DFT results

| compound | space group | case | experimental value | theory | remark | result |
|---|---|---|---|---|---|---|
| KLaTe2 | R-3m | - | - | GGA-PBEsol | - | hole mass (harmonic mean over directions) 0.464 m_e |
| KICl2 | R-3m | - | - | r²SCAN | - | hole mass (harmonic mean over directions) 1.338 m_e |
| MgO | Fm-3m | +4.5% shear strain between [001] and [110] | MgO (Fm-3m): Young's modulus 310 GPa (at room temperature, on a single crystal); MgO (periclase, Fm-3m): shear modulus 131 GPa (298 K, VRH aggregate from single-crystal moduli) | GGA-PBEsol | - | hole mass (harmonic mean over directions) 0.855 m_e; shear modulus (Hill average) 124.3 GPa; Young's modulus (Hill average) 295.4 GPa; energy relative to the unstrained cell 8.531 meV/atom; shear stress 6.489 GPa |
| antifluorite K2S | - | - | - | GGA-PBEsol | doubtful | hole mass (harmonic mean over directions) 3.078 m_e |
| Rb4ICl3 | Pm-3m | - | - | GGA-PBEsol | - | hole mass (harmonic mean over directions) 1.177 m_e; shear modulus (Hill average) 7.17 GPa; Young's modulus (Hill average) 18.42 GPa; highest zone-centre vibration of the computed cell 127.0 cm⁻¹; energy of mixing from RbCl and RbI in the Fm-3m structure 41.24 meV/atom; Poisson's ratio (Hill average) 0.284 |
| CaZn2As2 | P-3m1 | at 2 GPa | - | GGA-PBE | - | hole mass (harmonic mean over directions) 0.151 m_e |
| ZnSiN2 | P3m1 | ε_biax = -1% in the (0001) plane | - | mBJ | - | hole mass (harmonic mean over directions) 0.863 m_e |
| CaSnN2 | R-3m | - | - | r²SCAN | - | hole mass (harmonic mean over directions) 0.806 m_e |